Simulation summary

## AlIn3Se8 (space group Cm)
PBEsol+D3(BJ) results
remark: doubtful: it includes the strain energy of another functional's geometry
formation energy: -0.42 eV/atom

## ordered HgS₀.₅Se₀.₂₅Te₀.₂₅ (space group P3m1)
PBEsol results
elastic constant C44: 11.66 GPa
Poisson's ratio (Hill average): 0.375
longitudinal speed of sound in a polycrystal: 2.977 km/s
transverse speed of sound in a polycrystal: 1.333 km/s
elastic Debye temperature: 146.8 K

## Ag₂Sb (space group Fm3̄m)
BEEF-vdW results
remark: without LO-TO splitting
highest zone-center phonon: 120 cm-1

## MgMoO₄ (space group C2/c)
PET-OMat-S (machine-learned potential) results
lowest optical phonon at the zone centre (negative if imaginary): -132.4 cm⁻¹

## Sr₆Mg₃Zn₂Cu (space group Cmmm)
PET-MAD-S 1.6 (machine-learned potential) results
shear modulus (Hill average): 13.02 GPa
Young's modulus (Hill average): 33.15 GPa
highest zone-centre vibration of the computed cell: 165.2 cm⁻¹
energy of mixing from Sr2MgZn and Sr2MgCu in the P4/mmm structure: 1.396 meV/atom
Poisson's ratio (Hill average): 0.273
longitudinal speed of sound in a polycrystal: 3.510 km/s

## Hf₃V₂In (space group Cmmm)
PBEsol results
formation energy: 0.06 eV/atom

## TaSnSe2 (space group P-6m2), -0.75% uniaxial strain along [1-100]
PBEsol results
volume: 22.8 Å³/atom

## AlInGa2O4F4 (space group Amm2)
PBEsol results
remark: doubtful
hole mass (harmonic mean over directions): 2.993 m_e

## Li₄OBr₂ (space group I4/mmm), +0.75% uniaxial strain along [110]
HSE06 results
computed band gap: 6.02 eV

## LaMnSi (space group P4/nmm)
PBEsol results
magnetic moment: 0.59 μB/atom
experimental value: saturation moment per atom = 0.08 μB (PbFCl type)

## SrPdSb (space group P-6m2), +1% uniaxial strain along [1-100]
rev-vdW-DF2 results
density of states within about 0.2 eV of the Fermi level: 0.524 states/eV per atom
mean Fermi velocity: 5.681 10⁵ m/s
energy relative to the unstrained cell: 0.714 meV/atom
uniaxial stress, positive in tension: 0.777 GPa

## AgInSe2 (space group R-3m)
PET-OMAD-S (machine-learned potential) results
volume: 21.7 Å³/atom
experimental value: AgInSe2 (I-42d): volume = 27.00 Å³/atom (diffraction)

## AuBiOS (space group Cmme)
PBEsol results
computed band gap: 0.00 eV

## Zr₃Pt₆Fe₂Co (space group C2/m)
r2SCAN results
volume: 15.6 Å³/atom

## NaPbH (space group P2₁/m)
WC results
computed band gap: 0.00 eV

## Sc₂Ru₃Sn (space group C2/m)
PBEsol+DMFT results
largest lasting moment of a d shell in the paramagnet: 0.106 μB
largest instantaneous moment of a d shell: 1.432 μB
mass enhancement of the quasiparticles: 1.137